Computed values

## Ca2In (space group Pnma), +1% biaxial strain in the (001) plane
PBEsol results
volume per atom: 31.3 Å³/atom
experiment: unstrained Ca2In (Pnma): volume = 32.53 Å³/atom (diffraction)

## Pb4SnSTe4 (space group I4/mmm)
PBEsol results
volume per atom: 31.7 Å³/atom

## CmCl3 (space group P63/m)
PBEsol results
volume per atom: 24.0 Å³/atom

## CoPd2PtTe6 (space group R-3)
HISS results
volume per atom: 22.8 Å³/atom

## La2PdZnAs2O2 (space group P-4m2)
MACE-MPA-0 (machine-learned potential) results
volume per atom: 18.4 Å³/atom

## Tl2MnSiSe4 (space group I-42m)
r2SCAN+rVV10 results
volume per atom: 25.9 Å³/atom

## Sc4SnAsTe2 (space group P2/m)
r2SCAN results
volume per atom: 24.3 Å³/atom

## Cu2InGaTe4 (space group Amm2)
r2SCAN results
volume per atom: 28.9 Å³/atom

## Hf2CoCu3Al2 (space group P3m1)
r2SCAN+rVV10 results
volume per atom: 14.6 Å³/atom

## BAl6N6Sb (space group R3m)
r2SCAN results
volume per atom: 12.0 Å³/atom

## ZrRuCoAl (space group F-43m)
r2SCAN-L results
volume per atom: 14.6 Å³/atom

## Cu2CdGeSe4 (space group C2)
r2SCAN results
volume per atom: 23.2 Å³/atom